Simulation summary

Calculations on Bi2OTeS (P4/nmm) with a learned potential, which relaxed it where DFT didn't yield a volume, as a learned potential alone relaxes it of 24.20 Å³ per atom, a formation energy, as a learned potential alone relaxes it of -0.508 eV per atom and an energy above rivals, as a learned potential alone relaxes it of 91 meV per atom. Calculations on a (103) slab of tetragonal Ni₂ThSi₂ (I4/mmm) with RPBE yield an adsorption energy of H by RPBE of -0.30 eV, an adsorption energy of CO by RPBE of -1.22 eV and an adsorption energy of H less that of CO by RPBE of 0.91 eV. With DFT (PBE), we obtain for ThMnGe (P4/nmm) a volume of 20.8 Å³ per atom. Calculations on K3ThSbO6 (R-3c) with r2SCAN+U, scaled to measurement yield an energy of Mn⁴⁺'s ²E line from r2SCAN+U of 1.76 eV. Calculations on tetragonal LaOF with r2SCAN+rVV10 yield a formation energy of -4.20 eV per atom. When LaOF (R-3m) is measured, the formation enthalpy is -1211 kJ/mol, or -4.184 eV/atom (powder, 298 K, oxide melt drop solution calorimetry). With G₀W₀@r2SCAN, we obtain for lucabindiite (KAs₄O₆Cl) a theoretical excess of the least direct gap over the band gap by G0W0, before the exciton of 0.06 eV. With VASP (RPBE), we obtain for Au/Ag/Pd(111) at +1.5% strain a d-band centre of -3.44 eV, a lowest exchange energy with the second layer of 0.07 eV, an overpotential of oxygen reduction of 0.864 V and a dissolution potential of 1.58 V. With r2SCAN+rVV10, we obtain for zinc-blende CdTe (F-43m) a density of 5.75 g/cm³, an energy above competing phases of -287 meV/atom and a cohesive energy of 2.43 eV/atom. In the lab, it shows a density of 5.86 g/cm³ (300 K) and a cohesive energy of 99 kcal/mol. With vdW-DF3-opt2, we obtain for hexagonal NeArAs₄O₆ (P6/mmm) a magnetic moment of 0.00 μB per atom. Calculations on AcH3 (Fm-3m) with r2SCAN+rVV10 yield a magnetic moment of 0.00 μB per atom. Calculations on trigonal ZrNiS₂ (P3m1) with r2SCAN meta-GGA yield a density of 5.23 g/cm³, an energy above competing phases of -3 meV/atom, a cohesive energy of 5.44 eV/atom and a states at Fermi level of 0.03 per eV per atom. Calculations on a (001) slab of monoclinic Hf₂Se (C2/m) with r2SCAN+rVV10 yield a work function of 3.44 eV. With our DFT code (LDA), we obtain for NbN on nitride planes Al·Al·Al·Al·Ga·Al·Ga·Al on GaN at +0% strain, In in channel plane 2 (remark: planes in order from the GaN) a sheet density of 10.2 10¹²/cm², a least buckling of a nitride plane of 0.54 Å and a depth of the electron gas of 3.54 Å. Calculations on a (100) slab of orthorhombic Mg₄Ca₃Si₄ (Immm) with PET-MAD yield a transition-state energy for splitting H2 by a learned potential, which relaxed the structures of 0.17 eV and an energy of H2's fragments side by side by a learned potential, which relaxed the structures of -0.42 eV. Calculations on LiCuTiF6 (P312) with a learned potential, on slabs that it relaxed and DFT didn't yield a mean surface energy of the equilibrium shape, from slabs that a learned potential relaxed and DFT didn't of 0.29 J/m², a share of the equilibrium shape on its main form of face, from slabs that a learned potential relaxed and DFT didn't of 49 %, a flatness of the equilibrium shape, from slabs that a learned potential relaxed and DFT didn't of 1.01, an elongation of the equilibrium shape, from slabs that a learned potential relaxed and DFT didn't of 1 and a sphericity of the equilibrium shape, from slabs that a learned potential relaxed and DFT didn't of 0.93. Calculations on tetragonal LuSb₂O₄Cl (P4/mmm) with r2SCAN meta-GGA yield a binding energy of a hydrogen-like donor of 4.01 meV, an orbital radius of a hydrogen-like donor of 52.0 Å and a static permittivity that screens a point charge of 35.2. With r2SCAN meta-GGA, we obtain for orthorhombic AlOF (Pmn2₁) a density of 3.67 g/cm³, an energy above competing phases of 89 meV/atom and a cohesive energy of 5.91 eV/atom. With VASP (PBEsol with hybrid band edges), we obtain for 4H-SiC:Ga ([Ga] = 10^18 cm⁻³, growth temperature 1900 °C, anion share 0.8) a log10 of the holes per cm³ of 15.01, a log10 of the compensating charge per cm³ of 14.32, a log10 of the solubility per cm³ of 18.83 and a supersaturation of -0.559 eV. With r2SCAN meta-GGA, we obtain for monoclinic VNb₆S₈ (P2/m) a lead of parallel spins over the best other order of -175 meV per magnetic atom. With r2SCAN meta-GGA, we obtain for a (001) slab of monoclinic AlAu₆V₂C (P2/m) (different surface termination) a surface energy of 0.93 J/m². With r2SCAN meta-GGA, we obtain for trigonal Cd₆PdCs₂ (P3̄m1) a density of 5.36 g/cm³, an energy above competing phases of 64 meV/atom, a cohesive energy of 1.43 eV/atom and a states at Fermi level of 0.58 per eV per atom. Calculations on rhombohedral Pb₂Zr₉C₈ (R3̄m) with r2SCAN meta-GGA yield a magnetic moment of 0.00 μB per atom. With DFT (PBEsol), we obtain for GaIn₃As₄ on +0.8%-strained Ga₃InAs₄ (cation first) a size of the barrier's strain of 2.80 %. With r2SCAN meta-GGA, we obtain for cubic PtSr₂Li (Fm3̄m) a density of 5.77 g/cm³, an energy above competing phases of 133 meV/atom, a cohesive energy of 3.12 eV/atom and a states at Fermi level of 0.73 per eV per atom.